AgHgBrF2 [P21/m] by r2SCAN+rVV10 => splitting of the top two valence bands 0.14 eV
RbCa(CO3)F [P-6m2] by r2SCAN+SOC => spin-orbit-induced spin splitting in the valence band 0.00 meV, energy separation of the spin-split conduction bands 0.00 meV
CsLi2AcSb2 [P-3m1] by r2SCAN+rVV10 => nearest-neighbour Li–Sb distance 2.80 Å, nearest-neighbour Ac–Sb distance 3.43 Å, nearest-neighbour Cs–Li distance 3.88 Å
AlTe [R3m] by r2SCAN+rVV10 shifted to the HSE06 gap => real part of the refractive index at 589 nm with the electric field perpendicular to c 3.11, index of refraction for c-polarized light (589 nm) 2.92
YWB3 [P21/m] by r²SCAN (remark: metallic, and in good metals electrons carry most of the heat) => B/G 1.28, speed of longitudinal sound waves 7.10 km/s, sound velocity vT (shear mode) 4.39 km/s, mean acoustic wave velocity 4.84 km/s, θD 640 K, κL,min 1.7 W/(m·K)
Ti12Al3Sb [Pmmm] by r²SCAN => product of resistivity and electron mean free path along the least favourable axis 20.4 ×10⁻¹⁶ Ω m², spin polarization P of the electric current 14 %
Ca3Mg2In3 [Immm] by r²SCAN => stiffness matrix element C44 36.0 GPa, stiffness matrix element C55 36.7 GPa, stiffness matrix element C66 25.9 GPa
V6Cr2Al [C2/m] by r²SCAN => density of states at the Fermi energy 0.85 per eV per atom
LuTe3 [Cmcm] by r2SCAN+rVV10 => optical absorption per unit volume of a small spherical particle in water between 400 and 700 nm 22 μm²/μm³, optical absorption per unit volume of a small spherical particle in water between 700 and 1350 nm 1.8 μm²/μm³
CsCu2NbTe4 [Pna21] by r2SCAN+rVV10 => stiffness matrix element C11 46.6 GPa, stiffness matrix element C12 8.2 GPa, stiffness matrix element C13 13.4 GPa, stiffness matrix element C22 27.6 GPa, stiffness matrix element C23 11.5 GPa, stiffness matrix element C33 54.3 GPa
Zn2Al3CrO8 [R-3m] by r2SCAN+U => shear modulus G 104 GPa, tensile modulus 268 GPa, Poisson's ratio 0.29, mass per unit volume 4.82 g/cm^3, bulk modulus of elasticity 208 GPa, AU 0.58
CaPtInGa [C2/m] by r²SCAN => EFG Vzz (Ca) 3.05 ×10²¹ V/m², asymmetry parameter η of the Ca EFG tensor 0.96, Ca NQCC (absolute value) 3.01 MHz, highest-frequency Ca NQR line 0.581 MHz, EFG Vzz (In) 7.75 ×10²¹ V/m², asymmetry parameter η of the In EFG tensor 0.69
NaAg2NiF6 [P21/c] by r2SCAN+U => silver site moment 0.32 μB, nickel site moment 1.76 μB
WP2 [Cmc21] by r²SCAN => incompressibility 198 GPa; vs experimental value: bulk modulus 234 GPa (equation-of-state fit to compression data)
K2Co(HPO3)2·2H2O [C2/m] by r2SCAN+U => average Bader volume per K atom 19.6 Å^3, average Bader volume per Co atom 9.3 Å^3, average Bader volume per H atom 5.1 Å^3, average Bader volume per P atom 3.7 Å^3, average Bader volume per O atom 16.7 Å^3
Ca3Sc2TaN6 [C2/m] by r²SCAN => average Bader volume per Ca atom 11.4 Å^3, average Bader volume per Sc atom 8.9 Å^3, average Bader volume per Ta atom 10.2 Å^3, average Bader volume per N atom 14.9 Å^3
Sr2Au2Bi [Cmmm] by r2SCAN+rVV10 => stiffness matrix element C11 97.4 GPa, stiffness matrix element C12 38.9 GPa, stiffness matrix element C13 31.7 GPa, stiffness matrix element C22 99.0 GPa, stiffness matrix element C23 30.2 GPa, stiffness matrix element C33 63.3 GPa
ZnCl2 [Pna21] by r2SCAN+rVV10 => occupation n_3d per Zn atom 10, barycentre of the filled part of the Zn 3d band referenced to the valence band edge Ev -4.97 eV, occupation n_3p per Cl atom 5.6, barycentre of the filled part of the Cl 3p band referenced to the valence band edge Ev -1.61 eV
La2Rh4SnAs3 [P-4m2] by r²SCAN => shear modulus G 38.8 GPa, tensile modulus 106 GPa, Poisson's ratio 0.37, mass per unit volume 8.90 g/cm^3, bulk modulus of elasticity 135 GPa, AU 1.4
AcHF4 [Cmcm] by r2SCAN+SOC => spin-orbit-induced spin splitting in the valence band 0.00 meV, linear-in-k valence-band spin-splitting parameter 0.00 eV Å, energy separation of the spin-split conduction bands 0.00 meV, conduction-band spin-splitting coefficient α 0.00 eV Å
Zr5Ga [Cmmm] by r²SCAN => average Bader volume per Zr atom 20.8 Å^3, average Bader volume per Ga atom 25.1 Å^3
Hf8Zr3 [R-3m] by r²SCAN => occupation n_5d per Hf atom 3.0, Hf 5d-band center vs. EF (occupied states) -1.51 eV, occupation n_4d per Zr atom 3.1, Zr 4d-band center vs. EF (occupied states) -1.44 eV
YCu3Se3 [R-3] by r²SCAN => m*_DOS (electrons) 2.3 m₀, Nc at room temperature 8.6e+19 cm^-3, energy offset of the second conduction band from the first 0.18 eV, hole effective mass 0.57 m₀, valence-band density-of-states effective mass 1.1 m₀, effective density of states for holes at room temperature 2.7e+19 cm^-3
SmYBr3 [C2/m] by HSE (remark: 4f levels left out) => computed Eg (direct) 1.21 eV